[r²SCAN] Ba2Cd3P (space group R32, rhombohedral): volume = 36 Å³ per atom
[r²SCAN] TlCuS (space group P4/nmm, tetragonal): electronic permittivity = 12.69, lowest optical vibration = 28 cm⁻¹, highest vibration at Γ, with the longitudinal shift = 268 cm⁻¹, frequency of Cu in step with its own copies = 92 cm⁻¹
[r²SCAN] LiLaSn2 (space group Cmcm): density = 6.28 g/cm³, energy above competing phases = -6 meV/atom, cohesive energy = 3.72 eV/atom, states at Fermi level = 0.26 per eV per atom
[GGA-PBE] LuPdPb (space group P-62m, hexagonal): density = 12.09 g/cm³, energy above competing phases = 14 meV/atom, cohesive energy = 4.26 eV/atom, states at Fermi level = 0.35 per eV per atom
[r2SCAN+rVV10] lithium tetrabromogallate (space group I-4, tetragonal): energy of formation = -1.2 eV per atom
[a calculation of effective masses (r2SCAN on HSE06's structure, without spin-orbit coupling)] Ca3GeN3 (space group R-3, rhombohedral): mean hole mass in r2SCAN = 1.46 mₑ, density-of-states mass of the electrons = 0.94 mₑ, electron mass in the lightest direction = 0.73 mₑ, electron mass in the heaviest direction = 1.47 mₑ, electrons' distance to the next band at their edge = 2.26 eV, density-of-states mass of the holes = 3.12 mₑ
[r²SCAN] Y3GaN (space group Pm-3m, cubic): resistivity at 300 K of a square wire 8 nm wide in r2SCAN = 55.1 μΩ cm
[DD-r2SCANH with spin-orbit coupling] CaZnF4 (space group I41/a): calculated band gap = 11.1 eV
[r²SCAN] Rb2LiAlF6 (space group P-3m1): volume = 15 Å³ per atom
[HSE] BiI2Cl (space group C2/m, monoclinic): calculated least direct gap = 2.56 eV
[r²SCAN] YRu2SiC (space group Cmcm, orthorhombic): net moment = 0.0 μB per atom
[r²SCAN] Zr2CSb (space group P63/mmc): share of sunlight that a flat surface absorbs = 44 %, plasmonic quality −ε1/ε2 at 800 nm = 0.03, reflectance at 800 nm = 58 %, transmittance of daylight through a film 10 nm thick = 33 %, contrast of the reflectance between polarisations at 800 nm = 11 points, ratio of the second-greatest to the greatest of the three principal plasma energies = 1
[r²SCAN] PaNi4InH (space group F-43m, cubic): density = 10.71 g/cm³, energy above competing phases = 62 meV/atom, cohesive energy = 4.53 eV/atom, states at Fermi level = 0.50 per eV per atom
[GGA-PBEsol] Ca2PbCl6 (space group Pnnm, orthorhombic): density = 3.21 g/cm³
[at 0 K, r2SCAN] SiAsH (space group P3m1): largest clamped Pockels coefficient r = 3.10 pm/V, largest clamped n³r = 20.0 pm/V, clamped n³r over the permittivity along the field in the best direction = 5.73 pm/V
[PBEsol, at 300 K with vibrations] GaSn8Ge (space group P1, triclinic): volume at 300 K with vibrations by PBEsol = 32.33 Å³ per atom
[HSE] magnesium indium telluride (space group I-4, tetragonal): calculated least direct gap = 2.03 eV
[r²SCAN] NiPtZn2 (space group I4/mmm): resistivity at 300 K = 4 μΩ cm
[r2SCAN+rVV10] gallium(III) fluoride (space group R-3c, rhombohedral): volume = 11 Å³ per atom [expt.: volume 11.77 Å³/atom (293 K, diffraction)]
[r2SCAN+rVV10] BiSbTe (space group P4/nmm, tetragonal): energy of formation = -0.1 eV per atom
[r2SCAN+rVV10] Mg3Si2O5(OH)4 (space group P31m): energy of formation = -2.5 eV per atom [expt.: Mg3Si2O5(OH)4 (chrysotile, antigorite): formation enthalpy -4360 kJ/mol (298.15 K)]
[r2SCAN+rVV10] RbAuCl3 (space group Pm-3m, cubic): energy of formation = -1.2 eV per atom
[GGA-PBEsol] Zr6FeBi2 (space group P-62m): density = 8.81 g/cm³, states at Fermi level = 1.00 per eV per atom
[at 0 K, the Pockels tensor] Ba3Lu2MoO9 (space group P-3m1, trigonal): largest clamped Pockels coefficient r = 0.00 pm/V, clamped n³r over the permittivity along the field in the best direction = 0.00 pm/V, largest clamped n³r = 0.00 pm/V
[r2SCAN+D4] Ge5Te4Se (space group R3m, rhombohedral): net moment = 0.0 μB per atom
[r2SCAN+rVV10] cupric sulfide (space group R-3m, rhombohedral): density = 4.66 g/cm³, energy above competing phases = 113 meV/atom, cohesive energy = 3.78 eV/atom, states at Fermi level = 0.57 per eV per atom [expt.: CuS (P63/mmc): cohesive energy 668 kJ/mol, or 3.46 eV per atom (heats of formation); CuS (covellite, P63/mmc): density 4.602 g/cm³ (calculated from unit cell)]
[r2SCAN+rVV10 with independent particles and HSE06's gap] Cd2CSe2Br4 (space group P2/m, monoclinic): electronic permittivity by independent particles = 4.29, spread of the onset of absorption between polarisations = 1.00 eV, limiting solar efficiency of a film 500 nm thick = 1.5 %, absorption coefficient at 589 nm = 0.00 per μm
[GGA-PBEsol] KPd3Bi4 (space group P-3m1, trigonal): resistivity at 300 K = 34 μΩ cm
[r2SCAN+rVV10] LiYMgBr6 (space group P312, trigonal): energy of formation = -1.9 eV per atom
[r²SCAN] BaSbS2I (space group Cmcm, orthorhombic): volume = 33 Å³ per atom
[Boltzmann transport at a constant relaxation time (r2SCAN's bands fitted to HSE06's, without spin-orbit coupling)] lithium magnesium orthosilicate (space group I-4, tetragonal), temperature: 300, bands: hse06, doping: 20: Seebeck coefficient with 10²⁰ electrons per cm³ at 300 K from the bands alone = -68 μV/K, conductivity mass with 10²⁰ electrons per cm³ at 300 K = 0.52 mₑ, complexity factor with 10²⁰ electrons per cm³ at 300 K = 0.9, peak power factor with electrons at 300 K for 10 fs = 2.9 μW/(cm K²), peak power factor with electrons at 300 K for 10 fs along the best axis = 3.1 μW/(cm K²), ratio of the best axis's peak power factor with electrons at 300 K to the worst axis's at that doping = 1.1
[r2SCAN+rVV10] Tl2Hg2ZnSe4 (space group C2/c): calculated least direct gap = 1.73 eV